| formula | space group | method | remark | average volume per atom [Å3/atom] | lab value |
|---|---|---|---|---|---|
| orthorhombic Ge2 Ni1 Ru1 | Pmn21 | PET-OMat-S (machine-learned potential) | - | 14.5 | - |
| BP | P63/mmc | LDA | - | 15.5 | BP (F-43m): volume = 11.68 Å³/atom (diffraction) |
| tetragonal Bi2 Rb1 | I41/amd | PBE | - | 38.8 | - |
| monoclinic S5 Se1 | C2 | LDA | doubtful: it relaxed to a cell whose proportions differ from the given one's by over 8% | 21.0 | - |
| trigonal Al1 B1 N2 | P3m1 | PBEsol | - | 8.2 | - |
| monoclinic Li1 Sc1 | C2/m | LDA | - | 19.5 | - |
| PbSb2O6 | P-31m | PBEsol | - | 14.6 | volume = 14.49 Å³/atom (diffraction) |
| alpha-CdSO4 | - | SevenNet-0 (machine-learned potential) | - | 13.1 | volume = 12.12 Å³/atom (diffraction) |
| 2H-WS2 | P63/mmc | rev-vdW-DF2 | - | 18.0 | volume = 17.68 Å³/atom (diffraction) |
| AlGaAsSb | Pm | r²SCAN | - | 26.0 | - |
| trigonal Nb1 S8 Sn3 | P-3m1 | PBE+D3(BJ) | - | 21.9 | - |
| monoclinic Mo3 Se3 Te5 W1 | Pm | rev-vdW-DF2 | - | 23.8 | - |
| MgCdZnO3 | Cm | PBEsol | - | 13.2 | - |
| monoclinic Ir1 Mo1 O4 | P21/c | PET-OMat-S (machine-learned potential) | - | 11.4 | - |
| monoclinic Mo3 Nb2 | C2/m | PBEsol | - | 16.1 | - |
| R8 Si | R-3 | PBEsol | - | 17.8 | Si (Fd-3m): volume = 20.02 Å³/atom (300 K, diffraction) |